First-principles data

compound & space group & case & theory & remark & result & lab value \\
\hline
CN$_2$TaW$_2$ & #156 & - & PBEsol & - & ρλ along the c-axis 16.10 10⁻¹⁶ Ω m² & - \\
tungsten molybdenum sulfide WMoS$_4$ & #187 & at 4 GPa & GFN1-xTB (tight binding) & - & volume per atom 16.3 Å³/atom & - \\
hafnium zirconium niobium nitride Hf$_2$ZrNb$_3$N$_6$ & #156 & +1% biaxial strain in the (0001) plane & WC & - & density of states N(E) averaged over approximately E$_F$ ± 0.4 eV 0.381 states/eV per atom & - \\
Ba2O6RuSc & R-3m & at the lattice parameters of Ba2LaRuO6 & PBEsol & - & net magnetic moment μ 0.30 μB per atom & - \\
S$_4$Se$_2$W$_3$ & - & ultrathin sheet & PW91 & doubtful & CBM depth below vacuum 3.39 eV & - \\
barium calcium titanium oxide BaCaTi$_2$O$_6$ & #44 & -2% biaxial strain in the (001) plane & PBEsol & - & lattice parameter a 5.448 Å; cell length b 7.646 Å; c-axis lattice parameter 5.737 Å; ρ$_{calc}$ 5.130 g/cc; average nearest-neighbour interatomic distance 2.002 Å; smallest first-neighbour distance of oxygen 1.852 Å & - \\
BiPS4 & I-4 & on the lattice of InPS4 & PBEsol & - & wavenumber of the lowest-lying optical phonon at the Brillouin zone centre (negative if imaginary) 32.58 cm⁻¹ & - \\
indium aluminum gallium antimonide In$_2$AlGaSb$_4$ & #156 & - & PET-OMAD-S (machine-learned potential) & - & wavenumber of the lowest-lying optical phonon at the Brillouin zone centre (negative if imaginary) 29.69 cm⁻¹ & - \\
Li-Pt compound Li$_3$Pt & #225 & - & LDA (VWN) & - & density of states N(E) averaged over approximately E$_F$ ± 0.2 eV 0.309 states/eV per atom; average v$_F$ 6.532 10⁵ m/s & - \\
gamma-potassium nitrate & - & +3% uniaxial strain along [1-100] & LDA & doubtful: it relaxed to a cell whose proportions differ from the given one's by over 8% & volume per atom 13.2 Å³/atom & unstrained KNO3 (R3m): volume 15.92 Å³/atom (diffraction) \\
Ce-Mg compound CeMg & #221 & +2.4% uniaxial strain along [001] & MS2 & - & volume per atom 26.9 Å³/atom & unstrained CeMg (Pm-3m): volume 29.61 Å³/atom (diffraction) \\
hafnium vanadium oxide HfVO$_4$ & #115 & - & PBE & - & ρ$_{calc}$ 7.758 g/cc; lattice parameter a 3.490 Å; c-axis lattice parameter 5.157 Å; ⟨d⟩ from the V site to its 4 NNs 1.965 Å & - \\
barium lead titanium oxide BaPbTi$_2$O$_6$ & #25 & on the lattice of BaPbSn2O6 & r2SCAN & - & computed minimum direct band gap 2.334 eV & - \\
scandium aluminum gallium nitride Sc$_3$Al$_2$GaN$_6$ & #12 & - & MACE-MPA-0 (machine-learned potential) & - & volume per atom 10.4 Å³/atom & - \\
manganese nickel nitride & #115 & - & AM05 & - & computed bandgap energy 0.00 eV & - \\
hafnium molybdenum nitride Hf$_2$MoN$_3$ & #71 & at 12 GPa & r2SCAN & - & lattice parameter a 3.098 Å; cell length b 4.407 Å; c-axis lattice parameter 9.392 Å; ρ$_{calc}$ 12.82 g/cc; average nearest-neighbour interatomic distance 2.177 Å; ⟨d⟩ from the Hf site to its 6 NNs 2.187 Å & - \\